monoclinic Li<sub>4</sub>CoSnO<sub>6</sub> [C2, #5] | DFT-HSE06 | largest absolute integrated magnetization in any Co atomic sphere: 1.07 Bohr magnetons
monoclinic W<sub>3</sub>CrP<sub>8</sub> [Cm, #8] | DFT-r2SCAN | ⟨V<sub>Bader</sub>⟩(W): 13.1 Å3 | ⟨V<sub>Bader</sub>⟩(Cr): 9.1 Å3 | ⟨V<sub>Bader</sub>⟩(P): 15.6 Å3
tetragonal Zr<sub>2</sub>Sn [P4/nmm, #129] | DFT-r2SCAN | formation energy from the elements: -0.52 eV/atom
orthorhombic C<sub>3</sub>H<sub>10</sub>CdCl<sub>3</sub>N [Pnma, #62] | r²SCAN+rVV10 | ∂E<sub>g</sub>/∂p: 91.4 meV/GPa | calculated bandgap volume deformation potential α<sub>V</sub>: -1.42 eV | calculated slope of the minimum direct gap vs. ln(V/V<sub>0</sub>): -1.42 eV | inverse volume compressibility: 15.5 GPa
Mg6CdIn [P-6m2] | DFT-r2SCAN | V<sub>zz</sub> at the Cd nucleus: -0.82 ×10²¹ V/m² | η<sub>Q</sub>(Cd): 0.00 | V<sub>zz</sub> at the In nucleus: -0.25 ×10²¹ V/m² | η<sub>Q</sub>(In): 0.00 | absolute value of the nuclear quadrupole coupling constant of indium: 4.65 MHz | highest-frequency In NQR line: 0.775 MHz
tetragonal Pd<sub>8</sub>Bi [I4/mmm, #139] | DFT-r2SCAN | absorption cross section per unit volume of a small sphere in water from 400 to 700 nm: 17 μm²/μm³ | absorption cross section per unit volume of a small sphere in water from 700 to 1350 nm: 3.6 μm²/μm³
monoclinic Rb<sub>2</sub>LaPaSe<sub>4</sub> [P2/m, #10] | r²SCAN+rVV10 | nearest-neighbour bond length d(Pa–Se): 2.94 Å | nearest-neighbour bond length d(La–Se): 3.02 Å | nearest-neighbour bond length d(Rb–Se): 3.40 Å
tetragonal Ni<sub>2</sub>Zn<sub>5</sub> [P4/mbm, #127] | DFT-r2SCAN | C<sub>11</sub>: 221 GPa | C<sub>12</sub>: 95.0 GPa | C<sub>13</sub>: 58.0 GPa | C<sub>33</sub>: 275 GPa | C<sub>44</sub>: 22.4 GPa | C<sub>66</sub>: 51.1 GPa
orthorhombic EuMnOSe [Cmc2<sub>1</sub>, #36] | r²SCAN+U | average europium spin moment with its induced spin polarisation included: 6.98 Bohr magnetons | average manganese spin moment with its induced spin polarisation included: 4.89 Bohr magnetons
LaScCu4 [P6/mmm] | DFT-r2SCAN | modulus of rigidity: 21.6 GPa | elastic modulus: 59.9 GPa | transverse contraction ratio: 0.38 | crystal density: 6.74 g/cm3 | inverse volume compressibility: 83.7 GPa | universal anisotropy: 0.96
Zr3NiAl3Ge2 [P-62m] | DFT-r2SCAN | electronic density of states at the Fermi level N(E<sub>F</sub>): 0.49 per eV per atom
trigonal NiAs<sub>2</sub>O<sub>6</sub> [P-31m, #162] | r²SCAN+U | modulus of rigidity: 96.2 GPa | elastic modulus: 244 GPa | transverse contraction ratio: 0.27 | crystal density: 5.76 g/cm3 | inverse volume compressibility: 164 GPa | universal anisotropy: 0.60
monoclinic BiSbF<sub>8</sub> [P2<sub>1</sub>/m, #11] | r²SCAN+rVV10 | in-plane electron effective mass: 0.75 m0 | electron effective mass for density of states calculations: 0.89 m0 | effective density of states at the conduction band edge at 300 K: 2.1e+19 cm⁻³ | energy difference between the first and second conduction bands: 0.66 eV | hole effective mass m<sub>h</sub>*: 5.5 m0 | hole effective mass parallel to the layers: 3.8 m0
cubic Mn<sub>2</sub>VGa [Fm-3m, #225] | DFT-r2SCAN | volume: 13.8 Å^3/atom; vs experiment: volume 14.15 Å³/atom (diffraction)
trigonal Ba<sub>3</sub>OS<sub>2</sub> [P-3m1, #164] | r²SCAN + spin-orbit coupling | spin-orbit splitting energy Δ<sub>0</sub> of the valence band: 0.12 eV | spin-orbit-induced spin splitting in the valence band: 0.00 meV | linear spin-splitting coefficient for holes: 0.00 eV Å | conduction-band spin splitting Δ<sub>c</sub>: 0.00 meV | CB spin-splitting coefficient α: 0.00 eV Å
MnRhIrGa [F-43m], 193Ir Mössbauer spectrum | DFT-r2SCAN | isomer shift (IS) at the Ir site relative to Ir metal: -0.57 mm/s